First-principles data

Task: estimate the r²SCAN+rVV10 result for BiMoS3 (space group P21).
Answer: calculated band gap 0.34 eV

Q: What does HSE06 give for SrTe (space group Cmcm)?
A: The calculated band gap is 2.07 eV.
As measured, SrTe (Fm-3m) has a smallest direct gap of 3.6 eV (optical spectroscopy).

Task: estimate the r²SCAN result for Cu3NbO4 (space group C2/c).
Answer: calculated band gap 0.12 eV

Task: estimate the r²SCAN+rVV10 result for LaYSiS5 (space group P21/c).
Answer: calculated band gap 2.51 eV

Task: estimate the r²SCAN result for Hf4FeSi (space group P4/mcc).
Answer: calculated band gap 0.00 eV

Q: What does r²SCAN give for CuZr2MoN4 (space group P321)?
A: The calculated band gap is 0.00 eV.

Q: What does r²SCAN+rVV10 give for CuGaP (space group Pmm2)?
A: The calculated band gap is 0.00 eV.

Q: What does r²SCAN give for Mo2Fe2IrPt2 (space group I4/mmm)?
A: The calculated band gap is 0.00 eV.